Q: What does LDA give for antiperovskite Sc3InN [Pm-3m] (at 4.5 GPa)?
A: The volume per atom is 16.2 A^3/atom.
Experiment gives Sc3InN (Pm-3m) at ambient pressure a volume of 17.60 Å³/atom (diffraction).

Q: What does rev-vdW-DF2 give for N2O [Pnma] (at 8 GPa)?
A: The volume per atom is 10.8 A^3/atom.

Task: estimate the LDA result for CuAgB2Se4 [I-4, #82] ((001) plane strained biaxially by +1.5%).
Answer: volume per atom 17.4 A^3/atom

Q: What does CHGNet 0.3.0 (machine-learned potential) give for SnSeO5 [C2/c, #15] (1.5 GPa)?
A: The volume per atom is 14.5 A^3/atom.

Task: estimate the r2SCAN result for WCu3 [Fm-3m] (-1.2% biaxial strain in the (001) plane).
Answer: volume per atom 12.6 A^3/atom

Task: estimate the PET-MAD-S 1.6 (machine-learned potential) result for Mg3HgZn4Se8 [P3m1, #156] ((0001) plane strained biaxially by -1%).
Answer: volume per atom 24.6 A^3/atom

Q: What does r2SCAN give for Ca4Sb2S [I4/mmm, #139]?
A: The volume per atom is 30.9 A^3/atom.

Task: estimate the r2SCAN result for CdHg2Zn2S5 [C2221, #20].
Answer: volume per atom 23.2 A^3/atom

Task: estimate the PBEsol result for Ti6Y2N [P-3m1, #164] (4.5 GPa).
Answer: volume per atom 17.3 A^3/atom

Q: What does PBEsol give for NbTa5Mo6 [Immm, #71] (3 GPa)?
A: The volume per atom is 16.1 A^3/atom.

Q: What does r2SCAN+D3(BJ)-ATM give for Zr4Pd3Au [Pm]?
A: The volume per atom is 19.2 A^3/atom.

Task: estimate the HSE06 result for MgCdS2 [P4/mmm] (at 12 GPa).
Answer: volume per atom 17.0 A^3/atom

Q: What does rev-vdW-DF2 give for Sn3S2Te4 [P3m1]?
A: The volume per atom is 28.7 A^3/atom.

Q: What does SCAN give for Ni3Si [Pm-3m, #221]?
A: The volume per atom is 10.3 A^3/atom.

Task: estimate the PET-OMAD-S (machine-learned potential) result for InSiO3 [P-31m, #162] (uniaxial strain ∥ [1-100]: -1%).
Answer: volume per atom 13.5 A^3/atom

Q: What does PBEsol give for Cu2ZnZrS4 [Pmn21, #31]?
A: The volume per atom is 19.4 A^3/atom.

Q: What does r2SCAN give for AuTaH6 [R-3m, #166]?
A: The volume per atom is 7.0 A^3/atom.

Task: estimate the PBEsol result for Ba3MoO6 [C2/m, #12].
Answer: volume per atom 16.6 A^3/atom

Task: estimate the PBEsol+SOC result for Au [Cmcm, #63].
Answer: volume per atom 16.9 A^3/atom
In the lab, Au (Fm-3m) shows a volume of 16.88 Å³/atom (293 K, diffraction).

Q: What does PBEsol give for Co3PdPt2 [Amm2, #38]?
A: The volume per atom is 12.9 A^3/atom.

Task: estimate the PET-OMat-S (machine-learned potential) result for Mg4In3Sn [P4/mmm, #123].
Answer: volume per atom 23.7 A^3/atom

Q: What does PBEsol give for TiV3Mn4 [Fmmm]?
A: The volume per atom is 11.7 A^3/atom.

Task: estimate the HSEsol result for Mg3In2O6 [R3m, #160].
Answer: volume per atom 12.5 A^3/atom

Q: What does LDA give for Cu2AuTe6 [P-31m, #162]?
A: The volume per atom is 23.0 A^3/atom.

Q: What does r2SCAN give for PdPt5 [C2/m] (at 7.5 GPa)?
A: The volume per atom is 14.8 A^3/atom.

Task: estimate the PBEsol result for anatase TiO2 [I41/amd, #141] ((001) plane strained biaxially by -1%).
Answer: volume per atom 11.3 A^3/atom
When unstrained TiO2 (I41/amd) is measured, the volume is 11.36 Å³/atom (diffraction).

Q: What does rev-vdW-DF2 give for HgSnS2 [Amm2, #38]?
A: The volume per atom is 23.8 A^3/atom.

Task: estimate the HSE06+D3 result for CSe2 [P42/mnm, #136].
Answer: volume per atom 35.7 A^3/atom

Task: estimate the HISS result for IrPd5Si3 [I-4m2, #119].
Answer: volume per atom 14.9 A^3/atom

Q: What does SevenNet-0 (machine-learned potential) give for HfZrGe2O8 [Cm, #8]?
A: The volume per atom is 13.3 A^3/atom.

Q: What does rVV10 give for C20H16Br2 [P-1, #2] ((001) plane strained biaxially by -0.75%)?
A: The volume per atom is 10.1 A^3/atom.
In the lab, unstrained C20H16Br2 (P-1) shows a volume of 10.60 Å³/atom (133 K, diffraction).

Q: What does PBEsol give for Ni6BBi2 [Fm-3m, #225]?
A: The volume per atom is 12.8 A^3/atom.